DFT results

Mg<sub>4</sub>Sn<sub>3</sub>S<sub>7</sub> [Imm2, #44]; PET-OMAD-S (machine-learned potential); bulk modulus 65 GPa
Sc<sub>4</sub>TiCd<sub>5</sub> [P4/mmm, #123], +1% biaxial strain in the (110) plane, other dimensions held; PBEsol; net spin moment 0.07 Bohr magnetons per atom
Ba<sub>4</sub>SbBr<sub>5</sub> [C2/m, #12]; r2SCAN (remark: doubtful); directionally averaged hole effective mass (harmonic mean) 1.700 mₑ
Mn<sub>3</sub>Ge [P6<sub>3</sub>/mmc, #194], +2.4% uniaxial strain along [1-100], other dimensions held; SevenNet-0 (machine-learned potential); strain energy E<sub>s</sub> 4.227 meV per atom; tension-positive uniaxial stress 4.530 GPa
Sr<sub>2</sub>CN<sub>2</sub>F<sub>2</sub> [P-3m1, #164]; HSE06; electron band mass 0.61 mₑ
MgSnSSe [P2/m, #10], at 9 GPa; r2SCAN; atomic volume 20.3 Å3/atom
Li3La3Pd2PtSi3 [Imm2], on the lattice of Li3Sc3Pd2PtSi3; revTPSS (remark: doubtful); directionally averaged hole effective mass (harmonic mean) 0.482 mₑ
PdNi<sub>2</sub>Al [P4/mmm, #123]; LDA (VWN); density of states within about 0.2 eV of the Fermi energy 1.092 states/eV per atom; mean Fermi speed 2.398 10⁵ m/s; spin polarization around the Fermi energy -13.82 %; maximum site-projected spin moment 0.147 Bohr magnetons
Fe<sub>3</sub>Co<sub>4</sub>Pd [Pm, #6], -1.5% biaxial strain in the (001) plane; PET-OMat-S (machine-learned potential); atomic volume 11.9 Å3/atom
beta-NiGa; r2SCAN; density ρ 8.949 g cm⁻³; mean nearest-neighbour distance 2.492 Å; unit-cell parameter a 2.878 Å; ⟨d<sub>NN</sub>⟩ (Ni site, 8-fold coordination) 2.492 Å; vs expt.: a = 2.886 Å (diffraction)
BaAs3 [C2/m]; AM05; atomic volume 27.6 Å3/atom
C4H10Se [P21], at 2 GPa; rVV10; lowest zone-centre optic mode frequency (negative when imaginary) 44.81 cm^-1
UGa [Cmmm, #65], started as Cmcm; r2SCAN; spin polarization around the Fermi energy -0.29 %
Cr5Co [Cmmm]; PET-OMat-S (machine-learned potential); bulk modulus 194 GPa
Sc<sub>4</sub>Co<sub>2</sub>NiZn [R-3m, #166]; SevenNet-l3i5 (machine-learned potential); bulk modulus 102 GPa
Ta3O8 [Pmma], +1.5% uniaxial strain along [010]; HSE06; density of states within about 0.4 eV of the Fermi energy 0.330 states/eV per atom; strain energy E<sub>s</sub> 5.811 meV per atom; tension-positive uniaxial stress 9.092 GPa
Ga<sub>4</sub>Al<sub>3</sub>P<sub>3</sub>As<sub>4</sub> [Imm2, #44]; PBEsol; directionally averaged hole effective mass (harmonic mean) 0.217 mₑ
La<sub>5</sub>SbBi<sub>4</sub> [I4/m, #87], +2% uniaxial strain along [001]; PBEsol; atomic volume 35.4 Å3/atom
RuCuP [F-43m, #216]; PET-OMat-S (machine-learned potential) (remark: without LO-TO splitting); highest-frequency Γ mode without LO–TO splitting 343 cm^-1
wolframite-type MgMoO<sub>4</sub>; HSE06; calculated minimum direct band gap 3.927 eV; vs expt.: MgMoO4 (C2/m): band gap 4.97 eV (single crystal, optical absorption edge)
AgNaVF<sub>6</sub> [F-43m, #216]; PBEsol; atomic volume 16.3 Å3/atom
Re<sub>2</sub>MoTe<sub>6</sub> [P-6m2, #187]; rev-vdW-DF2; E<sub>f</sub> 0.08 eV per atom
Ta<sub>2</sub>Mn<sub>3</sub>Au [P6<sub>3</sub>/mmc, #194]; MACE-MPA-0 (machine-learned potential); atomic volume 14.3 Å3/atom
ThPb [R-3m, #166]; PBEsol+SOC; E<sub>f</sub> -0.25 eV per atom